[PBE] VSe2, 2D form, on the lattice of NbSe2: largest on-site spin moment = 1.101 μ_B
[GFN1-xTB (tight binding)] BAs in P63/mmc, no. 194 (remark: doubtful: it relaxed to a cell whose proportions differ from the given one's by over 8%): V/N = 11.5 Å^3/atom; vs measured: BAs (F-43m): volume 13.63 Å³/atom (diffraction)
[PBE0@PBE] Sr3Hf2PbO9 in P-3m1, no. 164: calculated bandgap energy = 5.62 eV
[PBE] VSSe, 2D form, on the lattice of MoSSe: magnetic moment per atom = 0.30 μB/atom
[HSE06] Nb4VSe8 in P63/mmc, no. 194, at 4 GPa: calculated bandgap energy = 0.00 eV
[PBE] rock-salt NbC in Fm-3m: V/N = 11.3 Å^3/atom; vs measured: volume 11.16 Å³/atom (diffraction)
[BLYP] Cs2MnSnTe4 in Fddd, no. 70, +3.6% uniaxial strain along [010]: magnetic moment per atom = 0.62 μB/atom
[PBE+D3(BJ)] MoReS2Se2 in P-6m2, no. 187: lattice parameter along the a axis = 3.254 angstrom, unit cell dimension c = 12.15 angstrom, theoretical density = 7.511 g/cc, mean nearest-neighbour (NN) spacing = 2.457 angstrom
[PET-OMat-S (machine-learned potential)] Hg4S2SeTe in P1, no. 1, Cm order with 54% unlike pairs: E − E(Cm order, 46% unlike pairs) = -7.415 meV/atom
[LDA] ScCu2InO4 in P-3m1, no. 164, +2% biaxial strain in the (0001) plane: energy relative to the unstrained structure = 6.292 meV/atom, average in-plane normal stress (+ tensile, − compressive) = 4.105 GPa
[AM05] Sr2HfNbO6 in P4/mmm, no. 123: density of states within about 0.2 eV of the Fermi energy = 0.227 states/eV per atom
[PET-OMat-S (machine-learned potential)] β-Ge3N4 in P63/m, +2.4% biaxial strain in the (0001) plane, other dimensions held: energy relative to the unstrained structure = 18.30 meV/atom, average in-plane normal stress (+ tensile, − compressive) = 9.147 GPa
[r2SCAN+rVV10] TiPtSTe3, 2D form, -0.75% biaxial strain in its plane: density of states within about 0.2 eV of the Fermi energy = 0.222 states/eV per atom
[PBE] ZrTi3Mo4Si8 in C2, no. 5, -1.5% uniaxial strain along [100]: density of states within about 0.4 eV of the Fermi energy = 0.604 states/eV per atom
[HSE06@PBE] SnGeTe2 in Fd-3m: calculated bandgap energy = 0.47 eV
[PBEsol] Heusler MnNi2Si: theoretical density = 7.501 g/cc, mean nearest-neighbour (NN) spacing = 2.433 angstrom, lattice parameter along the a axis = 5.620 angstrom, mean distance d_avg of the 8 nearest atoms from the Ni site = 2.433 angstrom
[PBE] Ge2Si in Imm2, no. 44, at 4 GPa (remark: doubtful): electron effective mass m* = 0.26 mₑ
[vdW-DF2] Y2Ta2O9 in C2/m, no. 12: enthalpy of formation = -3.18 eV/atom
[PBE] Ti2V8MnBi5 in I422, no. 97: V/N = 18.2 Å^3/atom
[PBEsol] Cu3Au-type Cu3Pt: density of states within about 0.2 eV of the Fermi energy = 0.436 states/eV per atom
[rev-vdW-DF2] Mo2SSe2Te in P3m1, P3m1 order with 27% unlike pairs: theoretical density = 6.702 g/cc, mean nearest-neighbour (NN) spacing = 2.535 angstrom, lattice parameter along the a axis = 3.328 angstrom, unit cell dimension c = 26.33 angstrom
[SCAN] YSc3Ga3N7 in R3m: electron effective mass m* = 0.43 mₑ
[PBE+U] HgNiF4 in P21/c, no. 14: magnetic moment per atom = 0.00 μB/atom
[LDA] Na2SnCAsO7 in P21/m, no. 11: density of states within about 0.4 eV of the Fermi energy = 0.152 states/eV per atom